DFT results

Compound & Space group & Case & Functional & Remark & Result & experimental value \\
\hline
tetragonal Zr$_2$RuIn & P4/mmm & at p = 4 GPa & PET-OMAD-S (machine-learned potential) & - & lowest Γ-point phonon frequency excluding acoustic modes (imaginary reported as negative) 97.13 cm^-1 & - \\
GaAl2N3 & Immm & - & GW (G0W0@r²SCAN) & - & calculated bandgap 4.36 eV & GaAl2N3 (alloy, P63mc): band gap = 4.87 eV (film, optical transmittance and reflectance) \\
orthorhombic Bi$_4$S$_4$Br$_2$ICl & Fmm2 & - & r²SCAN+D4+SOC & doubtful & hole effective mass m$_h$* harmonically averaged over directions 0.524 m₀ & - \\
orthorhombic Sr$_2$NiO$_3$ & Immm & - & r2SCAN meta-GGA & - & mass per unit volume 5.543 g cm⁻³; nearest-neighbor distance averaged over all atoms 2.104 Å; a-axis lattice constant 3.579 Å; length of lattice vector b 3.783 Å; c-axis lattice parameter 12.47 Å; mean Ni-site bond distance (CN = 4) 1.898 Å & - \\
Zr2As & I4/mmm & at 16 GPa & r2SCAN meta-GGA & - & a-axis lattice constant 3.809 Å; c-axis lattice parameter 14.75 Å; mass per unit volume 7.990 g cm⁻³; nearest-neighbor distance averaged over all atoms 2.687 Å; smallest first-neighbour distance of arsenic 2.684 Å; longest As bond length in the first coordination shell 2.796 Å & - \\
triclinic GaB$_4$As$_3$PSb & P1 & under uniaxial strain of -0.8% in the [100] direction & SG4 & - & strain energy per atom 0.576 meV per atom; applied uniaxial stress (σ > 0 for tension) -1.466 GPa & - \\
tetragonal W$_4$MoAl & P4/mmm & - & OFR2 & - & calculated bandgap 0.00 eV & - \\
orthorhombic Pb$_3$CdTe$_4$ & Cmmm & - & DFT (PBEsol) & - & cell volume per atom 31.7 A^3/atom & - \\
triclinic MnPSe$_4$ & P$\bar{1}$ & - & r²SCAN+rVV10 & - & magnetic moment 0.40 μ_B/atom & - \\
tetragonal YSc$_5$Al$_4$ & P4/mmm & - & BEEF-vdW & - & cell volume per atom 21.0 A^3/atom & - \\
ZnTe & P6422 & +4.5% shear strain between [0001] and [1-100] & HSE06 hybrid DFT & - & nearest-neighbor distance averaged over all atoms 2.670 Å; smallest first-neighbour distance of zinc 2.662 Å; longest Zn bond length in the first coordination shell 2.736 Å & - \\
trigonal CrTiSi$_3$C$_5$ & P3m1 & - & HSE06 hybrid DFT & - & cell volume per atom 11.1 A^3/atom & - \\
tetragonal TiNb$_2$Ru$_3$ & P4/mmm & - & r2SCAN meta-GGA & - & ΔE$_f$ -0.44 eV/atom & - \\
H2AlCl5 & P1 & - & rVV10 & without LO-TO splitting & highest-frequency Γ mode without LO–TO splitting 2654 cm^-1 & - \\
La2Rh4ZnIn5 & Cmmm & - & HSEsol & doubtful & density of states N(E) averaged over approximately E$_F$ ± 0.4 eV 0.484 states/eV per atom & - \\
trigonal CaMg$_2$Sb$_2$ & P$\bar{3}$m1 & ε$_{biax}$ = +3% in the (0001) plane & GLLB-SC & - & average electron effective mass 0.32 m₀ & - \\
trigonal PdAu$_2$AgIn & P3m1 & - & HSE06 hybrid DFT & - & calculated bandgap 0.00 eV & - \\
tetragonal ZrPtPd$_2$ & P4/mmm & - & HSE12 & - & calculated bandgap 0.00 eV & - \\
B4P3N & Imm2 & +3% biaxial strain in the (010) plane & HSE06 hybrid DFT & - & calculated bandgap 0.90 eV & - \\
IrPdCuAl & F-43m & +1% uniaxial strain along [110] & DFT (PBEsol) & - & lowest Γ-point phonon frequency excluding acoustic modes (imaginary reported as negative) 150.1 cm^-1 & - \\
rhombohedral Mg$_2$HgI$_4$ & R$\bar{3}$m & - & r²SCAN+rVV10 & - & lowest Γ-point phonon frequency excluding acoustic modes (imaginary reported as negative) 16.59 cm^-1 & - \\
rhombohedral Mg$_3$AlGaSe$_6$ & R3m & under uniaxial strain of +3% in the [1$\bar{1}$00] direction & HISS+SOC & - & calculated lowest direct bandgap 0.718 eV & - \\
tetragonal ordered Na$_{0.5}$Li$_{1.5}$Se & P$\bar{4}$m2 & using the NaLi$_3$Te$_2$ cell parameters & HSEsol & - & calculated lowest direct bandgap 2.989 eV & - \\
Sc2Zr2CoNiZn2 & I4mm & - & MS-B86bl & doubtful: the average over energy may be far from the value at the Fermi level itself, and can even change the other way & density of states N(E) averaged over approximately E$_F$ ± 0.2 eV 0.784 states/eV per atom & - \\